TiVSiGe (space group Cmm2, No. 35), at the lattice parameters of TiNbSiGe by PBEsol → near-Fermi-level density of states (DOS, window half-width ≈ 0.2 eV) 0.705 states/eV per atom, avg. Fermi velocity v$_F$ 2.876 10⁵ m/s, orientationally averaged unscreened plasma frequency 4.029 eV, direction-averaged ρλ 11.54 10⁻¹⁶ Ω m²
Ta$_2$MoN$_3$ (space group P-6m2, No. 187) by r²SCAN → near-Fermi-level density of states (DOS, window half-width ≈ 0.2 eV) 0.373 states/eV per atom
WC-type niobium(III) nitride, -2% (11-20) biaxial strain by PBEsol → near-Fermi-level density of states (DOS, window half-width ≈ 0.2 eV) 0.119 states/eV per atom, orientationally averaged unscreened plasma frequency 2.055 eV, direction-averaged ρλ 46.00 10⁻¹⁶ Ω m², strain energy per atom 20.69 meV per atom, average in-plane normal stress (+ tensile, − compressive) -15.33 GPa; vs experiment: NbN (Fm-3m): plasma energy = 10.6 eV (film, ellipsometry)
Ti$_3$CdC (space group Pm-3m, No. 221) by PBEsol → near-Fermi-level density of states (DOS, window half-width ≈ 0.2 eV) 0.692 states/eV per atom, Voigt–Reuss–Hill shear modulus 109.2 GPa, E$_{Hill}$ 266.4 GPa, single-crystal elastic constant C11 338.1 GPa, single-crystal elastic constant C12 68.65 GPa, single-crystal elastic constant C44 94.82 GPa
ScAg$_2$ (space group I4/mmm, No. 139) by r²SCAN → near-Fermi-level density of states (DOS, window half-width ≈ 0.2 eV) 0.371 states/eV per atom, avg. Fermi velocity v$_F$ 5.517 10⁵ m/s
WRuN (space group P4/nmm, No. 129) by r²SCAN → near-Fermi-level density of states (DOS, window half-width ≈ 0.2 eV) 0.672 states/eV per atom, orientationally averaged unscreened plasma frequency 5.912 eV, free-carrier plasma energy in the ab plane 6.791 eV, c-axis unscreened plasma energy 3.555 eV, direction-averaged ρλ 7.470 10⁻¹⁶ Ω m², ρ$_{0λ}$ within the basal plane 5.795 10⁻¹⁶ Ω m²
fcc calcium metal, under 6 GPa by WC (remark: doubtful: the average over energy may be far from the value at the Fermi level itself, and can even change the other way) → near-Fermi-level density of states (DOS, window half-width ≈ 0.2 eV) 0.922 states/eV per atom
NiRuAl (space group P3m1, No. 156), at the lattice parameters of NiCuAl by PBE → near-Fermi-level density of states (DOS, window half-width ≈ 0.2 eV) 0.872 states/eV per atom, avg. Fermi velocity v$_F$ 2.542 10⁵ m/s
elemental lithium (space group Im-3m, No. 229) by PBEsol → near-Fermi-level density of states (DOS, window half-width ≈ 0.2 eV) 0.481 states/eV per atom, avg. Fermi velocity v$_F$ 8.367 10⁵ m/s, orientationally averaged unscreened plasma frequency 6.710 eV, direction-averaged ρλ 9.442 10⁻¹⁶ Ω m²; vs experiment: plasma energy = 6.4 eV (by fitting optical data)
epsilon-Ti2N (space group P42/mnm), +0.8% uniaxial strain along [110] by PBE → near-Fermi-level density of states (DOS, window half-width ≈ 0.2 eV) 0.480 states/eV per atom
TaWC (space group P3m1, No. 156) by r²SCAN → near-Fermi-level density of states (DOS, window half-width ≈ 0.2 eV) 0.319 states/eV per atom, avg. Fermi velocity v$_F$ 6.947 10⁵ m/s, Voigt–Reuss–Hill shear modulus 174.0 GPa, E$_{Hill}$ 437.4 GPa, single-crystal elastic constant C11 542.4 GPa, single-crystal elastic constant C12 145.2 GPa
molybdenum monophosphide (space group P-6m2, No. 187) by AM05 → near-Fermi-level density of states (DOS, window half-width ≈ 0.2 eV) 0.379 states/eV per atom, avg. Fermi velocity v$_F$ 6.372 10⁵ m/s, orientationally averaged unscreened plasma frequency 5.621 eV, free-carrier plasma energy in the ab plane 5.319 eV, c-axis unscreened plasma energy 6.181 eV, direction-averaged ρλ 10.85 10⁻¹⁶ Ω m²